a Fe1 Li1 N1(11-20) slab [P6₃mc] (4.4 Å thick) was studied in DFT-PBEsol (remark: doubtful), where its WF equals 3.7 eV.

Within LDA (VWN), Zn substituting for Ga (next to 1 Ga and 3 Te) in Ga2TeS [P-6m2] (under +1.5% of biaxial strain in the (0001) plane (on the ordered crystal's own axes), 25% Zn) is found to have a calculated occupied-unoccupied gap of 0.000 eV.

Within DFT-PBE, the (001) surface of Fe2Co [Fmmm] (6.0 Å film) is found to have a WF of 4.7 eV.

The (110) surface of SnSiO4 [C2221] (10.2 Å film) was studied in DFT-r2SCAN, where its EA equals 5.5 eV.

Fe2Co5 [C2/m] was studied in MACE-MPA-0 (machine-learned potential) (remark: without LO-TO splitting), where its highest Γ-point phonon frequency equals 228 cm-1.

Ge1 Ni1 Ru1 Si1 [P2₁] was studied in DFT-PBE (remark: doubtful), where its density of states within about 0.2 eV of the Fermi energy equals 0.165 states/eV per atom.

Within DFT (LDA), an Al4 Ga1 Sb5(11-20) slab [R3m] (4.4 Å thick) (remark: doubtful: it includes the strain energy of another functional's geometry) is found to have a surface energy per unit area of 0.6 J m-2.

When BaCu2O2 (I41/amd) is measured, the volume is 16.48 Å³/atom (diffraction). BaCu2O2 [I41/amd] was studied in DFT-r2SCAN, where its cell volume per atom equals 16 Å^3/atom.

Experimentally, Si0.5Ge0.5 (alloy, amorphous) has an optical gap of 1.43 eV (film, hydrogenated a-Si,Ge:H, about 50 at.% Ge, magnetron sputtered, Tauc plot). a zinc-blende SiGe(110) slab (H-capped slab of thickness 9.9 Å) was studied in DFT-HSE06, where its calculated E_gap equals 1.8 eV.

The point defect Sn_Al in Al1 La1 O3 [I4/mcm] (sublattice concentration 1/8) was studied in DFT-PBE, where its lattice parameter a equals 5.412 Å, its c lattice constant equals 7.844 Å, its average of the 6 shortest interatomic distances from the doping site equals 2.035 Å and its change in cell volume per atom equals 3.197 %.

a Hf1 S4 Sn1(110) slab [Imma] (7.7 Å thick) was studied in HSE06@PBE, where its EA equals 4.9 eV.

Within HSE06@PBE, Bi2 S3 Sb2 Se1 Te2 [Cm] is found to have a calculated E_gap of 0.7 eV.